Calculated properties

BiS<sub>3</sub>Sc in R3c, (11-20)-oriented surface; r2SCAN+rVV10; surface energy 0.76 J m⁻²
Ti2TaMo2 in R-3m; DFT-r2SCAN; v<sub>F</sub> (rms) 3.04 10⁵ m/s; plasma frequency along the a axis 3.88 eV; b-axis plasma frequency 3.88 eV; unscreened plasma frequency along c 4.12 eV
monoclinic hafnium(IV) fluoride; DFT-r2SCAN; average volume per atom 12.0 Å3/atom [experiment: volume = 11.89 Å³/atom (diffraction)]
AsBiO<sub>6</sub>Zn<sub>2</sub> in Pnma; DD-RSH-CAM with spin-orbit coupling; calculated band gap 5.40 eV